Calculations on YPt9Al2 (P4/mmm) with r2SCAN yield a Fermi-level density of states of 0.62 per eV per atom.
Calculations on orthorhombic Na3AlP2 (Ibam) with r2SCAN yield a bulk modulus B of 30 GPa.
Measurements on Ag2F5 (P-1) find a volume of 13.96 Å³/atom (diffraction). Calculations on monoclinic Ag2F5 (C2/m) with r2SCAN yield a V/N of 14.2 Å³/atom.
Calculations on orthorhombic Na3Eu(CO3)3 (Ama2) with r2SCAN yield an oxygen 2p occupation number per atom of 4.8 and a mean energy of the filled oxygen 2p states measured from the valence band edge of -3.23 eV.
Calculations on MnF3 (Pm-3m) with r2SCAN+U yield a Fermi-level density of states of 0.13 per eV per atom.
With r2SCAN+rVV10, we obtain for orthorhombic VAt2Cl (Cmcm) a ΔE_f of -0.85 eV per atom.
Calculations on tetragonal BaPd4Au8 (I4/mmm) with r2SCAN yield a L* (CIELAB colour) of 76, a redness (a*) of 1, a CIELAB b* (+ yellow, − blue) of 4 and a chroma in the CIE L*a*b* colour space of 4.
With r2SCAN, we obtain for Ta2Nb4Au3C3 (C2/c) a calculated energy band gap of 0.00 eV.